- ordered MgS₀.₅Se₀.₅ in Cm: vdW-DF-C09 atomic volume 24.8 Å3/atom
- ordered InSbSe₀.₅Te₂.₅ in Cm: PBE+D3(BJ) atomic volume 29.9 Å3/atom
- SrPbTi₂O₆ in P4/mmm: r2SCAN (remark: doubtful) electron band mass 0.67 m0
- ordered LiTa₀.₅Nb₀.₅O₃ in C2, +2% uniaxial strain parallel to [010]: PBEsol theoretical electronic band gap 3.73 eV
- ordered Si₀.₅Ge₀.₅ in P3m1: GFN1-xTB (tight binding) (remark: without LO-TO splitting) highest phonon wavenumber at q = 0 (without LO–TO splitting) 437 cm⁻¹ [experiment: Si0.5Ge0.5 (diamond-type random alloy, Fd-3m): highest zone-centre phonon 490 cm⁻¹ (film, 300 K, Raman scattering)]
- ordered W₀.₅Mo₀.₅N in P3m1, (0001) plane strained biaxially by +1.5%: LDA (remark: doubtful) ΔE vs. the undeformed cell 9.210 meV atom⁻¹
- NbMoGe2Si2 in Pm, +0.75% biaxial strain in the (001) plane: PET-OMat-S (machine-learned potential) atomic volume 16.0 Å3/atom
- MnTiO3 in R3c, +3% biaxial strain in the (0001) plane: LDA total magnetic moment per atom 0.00 μB/atom
- ScCd in Pm3̄m, in the unit cell of ScAg: r2SCAN elastic stiffness coefficient c44 81.20 GPa, ν_VRH 0.316
- alpha-NaS in P6̄2m: HSE06@PBE theoretical electronic band gap 1.85 eV
- BaScO₂I in Cmcm: PBEsol atomic volume 23.4 Å3/atom
- TmTbNiSb₂ in P6₃mc: PBE atomic volume 23.9 Å3/atom
- CuMoN₂ in P6₃/mmc: PBEsol atomic volume 9.5 Å3/atom
- Rh2O3 in R-3c, -0.8% biaxial strain in the (0001) plane: r2SCAN hole effective mass (harmonic mean over directions) 2.936 m0, ΔE vs. the undeformed cell 1.466 meV atom⁻¹, average of the two in-plane principal stresses (tension taken as positive) -2.769 GPa
- Be₃La₂Sb₄ in P6̄m2: PET-MAD-S 1.6 (machine-learned potential) bulk modulus 48 GPa
- PbSi2S in Cm: r2SCAN+rVV10 (remark: doubtful: it includes the strain energy of another functional's geometry) E_form 0.06 eV atom⁻¹